Calculated properties

We ran PET-OMAD-S (machine-learned potential) on HfTi2V3N6 [C2/m] and found that its volume is 9.2 Å³ per atom.
When Na2Zn2SiSe [P4mm] is calculated with PET-OMAD-S (machine-learned potential), the volume is 20.4 Å³ per atom.
When Mg5S3Se2 [No. 160] is calculated with DFT-PBEsol, the volume is 23.9 Å³ per atom.
In experiments on Te2V2O9 (Fdd2), the volume is 13.21 Å³/atom (diffraction). We ran DFT-PBE on Te2V2O9 [No. 43] and found that its volume is 14.1 Å³ per atom.